r²SCAN gives monoclinic F5LiNaRh (C2/c) an E_f of -2.48 eV atom⁻¹.
r²SCAN predicts that Na3B5O8S (P21/c) has an E_f of -2.35 eV atom⁻¹.
r²SCAN+rVV10 gives Rb2BiAuCl6 (P1) an E_f of -1.48 eV atom⁻¹.
r²SCAN gives tetragonal CaF8GdLi2 (I-4) an E_f of -3.52 eV atom⁻¹.
r²SCAN gives Na3WO3N (Pmn21) an E_f of -1.79 eV atom⁻¹. As measured, it has a formation enthalpy of -1360 kJ/mol (high-temperature calorimetry).
r²SCAN predicts that rhombohedral C2SeZr4 (R-3m) has an E_f of -1.06 eV atom⁻¹.
r²SCAN gives triclinic AgSb (P-1) an E_f of 0.12 eV atom⁻¹.
r²SCAN predicts that tetragonal MoPdV (P4/nmm) has an E_f of -0.15 eV atom⁻¹.
r²SCAN+rVV10 gives C20H22N4O6 (P-1) an E_f of -0.17 eV atom⁻¹.
r²SCAN+rVV10 predicts that monoclinic Sr2Te3Y (C2/m) has an E_f of -1.84 eV atom⁻¹.
r²SCAN predicts that monoclinic O6Pb2Rb2Te (C2/m) has an E_f of -1.35 eV atom⁻¹.
r²SCAN predicts that orthorhombic EuLaO5RaZn (Fmmm) has an E_f of -2.85 eV atom⁻¹.
r²SCAN gives monoclinic Ga2Mg2Pd (C2/m) an E_f of -0.41 eV atom⁻¹.
r²SCAN gives tetragonal BaPtSnZn2 (I4mm) an E_f of -0.56 eV atom⁻¹.
r²SCAN predicts that AgRuO4 (I-4) has an E_f of -0.58 eV atom⁻¹.
r²SCAN predicts that hexagonal CoNi3Rh3 (P6_3/m) has an E_f of 0.02 eV atom⁻¹.
r²SCAN predicts that tetragonal Rh2Sn2Sr (I4/mmm) has an E_f of -0.67 eV atom⁻¹.
r²SCAN+rVV10 gives monoclinic C16H10F2N2 (P2_1/c) an E_f of -0.10 eV atom⁻¹.
r²SCAN predicts that orthorhombic Ir2ScY (Cmmm) has an E_f of -0.93 eV atom⁻¹.
r²SCAN+U predicts that rhombohedral NpO12Sc6 (R-3) has an E_f of -3.73 eV atom⁻¹.
r²SCAN+U predicts that monoclinic CCrLiO7S (P2_1) has an E_f of -1.85 eV atom⁻¹.
r²SCAN+rVV10 gives monoclinic BiBr8Na2Pb (P2/m) an E_f of -1.06 eV atom⁻¹.
r²SCAN+rVV10 gives orthorhombic AuKTe3U (Cmcm) an E_f of -0.93 eV atom⁻¹.
r²SCAN predicts that monoclinic AsEuLiS3 (P2_1/c) has an E_f of -1.29 eV atom⁻¹.
r²SCAN+rVV10 gives UO2(O2)·4H2O (C2/c) an E_f of -1.50 eV atom⁻¹. As measured, it has a formation enthalpy of -2384.7 kJ/mol for UO4(H2O)4 (298.15 K, precipitation calorimetry).
r²SCAN gives orthorhombic Ca2Rh5Sn4 (Fmmm) an E_f of -0.57 eV atom⁻¹.
r²SCAN gives monoclinic Cu2PdSr2 (C2/m) an E_f of -0.24 eV atom⁻¹.
r²SCAN predicts that tetragonal Fe2GdGe2 (I4/mmm) has an E_f of -0.45 eV atom⁻¹.
r²SCAN gives RhPt (R-3m) an E_f of -0.01 eV atom⁻¹.
r²SCAN gives monoclinic AlAu2Ca8 (C2/m) an E_f of -0.36 eV atom⁻¹.
r²SCAN gives tetragonal In2IrPt (P4/mmm) an E_f of -0.32 eV atom⁻¹.
r²SCAN+rVV10 predicts that monoclinic AgCl5Zr (C2/c) has an E_f of -1.67 eV atom⁻¹.